When ordered In₀.₂₅Al₀.₇₅P₀.₂₅Sb₀.₇₅ (R3m, #160) is calculated with DFT (LDA), the calculated minimum vertical band gap is 0.683 eV.
We ran DFT (LDA) on zinc blende aluminum arsenide (+3.6% shear strain between [001] and [110]) and found that its calculated minimum vertical band gap is 1.600 eV. Experimentally, unstrained AlAs (F-43m) has a smallest direct gap of 3.02 eV.
We ran AM05 on ThLi₂Rb₂O₄ (C2/m, #12) (+0.75% biaxial strain in the (010) plane) and found that its calculated minimum vertical band gap is 3.692 eV.
We ran hybrid DFT (HSE06) on Sn₂TlKBr₆ (R3, #146) and found that its calculated minimum vertical band gap is 3.056 eV.
We ran hybrid DFT (HSE06) on Cd3ZnO4 (Pm) and found that its calculated minimum vertical band gap is 1.078 eV. Experiment gives Cd3ZnO4 (alloy, Fm-3m) an optical gap of 2.8 eV.
When Rb2LiRhBr6 (P-3m1) (+2% uniaxial strain along [11-20]) is calculated with DD-r2SCANH, the calculated minimum vertical band gap is 4.355 eV.
We ran DFT (r2SCAN) on NaAuF6 (R-3m) (at 1.5 GPa) and found that its calculated minimum vertical band gap is 2.630 eV.
When Cu2CdGeTe4 (I-42m) (-1.6% uniaxial strain along [001]) is calculated with hybrid DFT (HSE06), the calculated minimum vertical band gap is 0.722 eV, the strain energy is 0.864 meV per atom and the uniaxial stress (+ tensile, − compressive) is -0.589 GPa.